Simulation summary

NaVWSbO8 (P2)
functional: r2SCAN+U
remark: the magnetic order is undecided
net moment: 0.1 μB/atom

orthorhombic FeGaO3
functional: DFT (r2SCAN)
net moment: 0.0 μB/atom
experiment: saturation moment per atom = 0.09 μB (orthorhombic Pc2_1n, ceramic, 5 K, vibrating sample magnetometry)